Crystal  Symmetry  System  lab value  Functional  Result
cubic rhenium(VI) oxide  -  -  volume 13.02 Å³/atom (diffraction)  r²SCAN  mean atomic volume 13 Å3/atom
CsCl-type MoTa  -  -  -  SCAN  mean atomic volume 16 Å3/atom
AlIn2N3  I-4m2, tetragonal  -  -  GGA-PBEsol  lowest zone-center optical phonon frequency (negative if imaginary) 103.4 cm^-1; lattice thermal conductivity (κxx + κyy + κzz)/3 at 300 K 69.94 W m-1 K-1; κL (⊥ c, 300 K) 80.88 W m-1 K-1; mean phonon thermal conductivity κph at 300 K, excluding phonon-isotope scattering 70.51 W m-1 K-1
AlZn  Fd-3m, cubic  -  -  RPBE+SOC  theoretical electronic band gap 0.0 eV
wurtzite zinc monosulfide  -  -  band gap 3.91 eV (2H, 2 K, gap at Gamma)  GGA-PBE  theoretical smallest valence-to-conduction band gap at the same k-point 2.083 eV
rock-salt magnesium monosulfide  Fm-3m, cubic  -  -  GW (G0W0 from PBE)  theoretical smallest valence-to-conduction band gap at the same k-point 5.281 eV
CdCl2 (cadmium dichloride)  R-3m, rhombohedral  at p = 3 GPa  CdCl2 (R-3m) at ambient pressure: band gap 6.4 eV (single crystal, near-normal-incidence reflectance)  HSE06@PBE  theoretical electronic band gap 4.7 eV
hexagonal zinc telluride  P63mc, hexagonal  (0001) biaxial strain, ε = -2.4%  unstrained ZnTe (F-43m): thermal conductivity 0.18 W/(cm K) (300 K, lattice part)  GGA-PBEsol  lowest zone-center optical phonon frequency (negative if imaginary) 35.94 cm^-1; lattice thermal conductivity (κxx + κyy + κzz)/3 at 300 K 16.88 W m-1 K-1; κL (⊥ c, 300 K) 16.74 W m-1 K-1; mean phonon thermal conductivity κph at 300 K, excluding phonon-isotope scattering 17.66 W m-1 K-1